Simulation summary

According to HSE06 with spin-orbit coupling, BaInBi (No. 62) has a calculated energy band gap of 0.00 eV. According to r2SCAN, Sc2Se (Pnma) has a ρ of 4.56 g/cm^3, a decomposition energy (negative if stable) of 89 meV atom⁻¹, a cohesion energy of 4.66 eV per atom and a total DOS at the Fermi energy of 0.84 per eV per atom. According to HSE06, Rb4CuSi2O7 (No. 2) has a calculated minimum direct band gap of 3.83 eV. According to r2SCAN+rVV10, TlLa2I2 (No. 166) has an equilibrium crystal shape (ECS) elongation of 1, a degree of flatness of the equilibrium particle shape of 5.075, an area fraction of the dominant facet family in the Wulff shape of 72 %, an average surface energy of the equilibrium crystal shape of 0.24 J m⁻² and a formation energy at a particle size of 5 nm of -1.072 eV per atom. At the r2SCAN level, kesterite-type Li2CuPS4 shows a volume of 18.6 A^3/atom. Experimentally, Ta5Ga3 (I4/mcm) has a formation enthalpy of -226.4 kJ/mol, or -0.2933 eV/atom (powder, direct synthesis calorimetry at 1373 K). At the r2SCAN level, Ta5Ga3 (No. 140) shows a ΔEf of -0.33 eV per atom. At the r2SCAN level, Ru4Rh3 (No. 176) shows a ρ of 12.45 g/cm^3, a decomposition energy (negative if stable) of 11 meV atom⁻¹, a cohesion energy of 5.93 eV per atom and a total DOS at the Fermi energy of 0.82 per eV per atom. At the r2SCAN level, Tl4Bi (No. 166) shows a modulus of rigidity (G) of 4 GPa and a Young's modulus of 11 GPa. According to r2SCAN, Cs5GeAs3 (Pnma) has an incompressibility of 15 GPa. According to HSE06+D3, SrSnS3 (No. 62) has a calculated minimum direct band gap of 1.94 eV, a calculated band gap in the presence of spin-orbit coupling of 1.63 eV, a ρ of 4.64 g/cm^3 and a decomposition energy (negative if stable) of -32 meV atom⁻¹. At the r2SCAN+rVV10 level, the (001) surface of SnPOF7 (Pbca) shows a γ_surf of 0.10 J m⁻². At the the study of adsorption in HSE06 (starting from r2SCAN's structures) level, a (001) slab of Sn3WO6 (No. 15) shows an OH adsorption energy (HSE06) of 0.96 eV. At the HSE06 level, BiGa8Ge3Br32 (C2/m) shows a calculated energy band gap of 1.54 eV. According to r2SCAN, B2 IrAl (No. 221) has a volume of 13.4 A^3/atom. According to r2SCAN, the (310) surface of Ta3Rh (Pm-3n) has a γ_surf of 3.08 J m⁻². According to r2SCAN, Sr7Mn4GeSb4O24 (No. 1) has a total magnetic moment per atom of 0.40 μB per atom. At the r2SCAN, from the Fermi surface level, ZrNi2Al5 (No. 139) shows a ⟨ωp⟩ of 4.21 eV. At the r2SCAN level, MoZn7 (No. 225) shows a modulus of rigidity (G) of 52 GPa and a Young's modulus of 135 GPa. At the r2SCAN+rVV10 level, a (001) slab of BaSrCeBiO6 (No. 2) (remark: may be polar) shows a γ_surf of 0.90 J m⁻². According to r2SCAN, Sr2NiRh3 (No. 166) has a volume of 18.4 A^3/atom. At the r2SCAN+rVV10 level, a (100) slab of BiRuTe (No. 14) shows an electron affinity χ from a semilocal functional of 4.00 eV and an IE (semilocal DFT) of 4.44 eV. According to r2SCAN+rVV10, LiSnN (No. 186) has a total magnetic moment per atom of 0.00 μB per atom. According to PBEsol, the (021) surface of ZrGe2 (Cmcm) has a γ_surf of 1.29 J m⁻². According to HSE06, antimony orthophosphate (No. 11) has a calculated minimum direct band gap of 5.64 eV.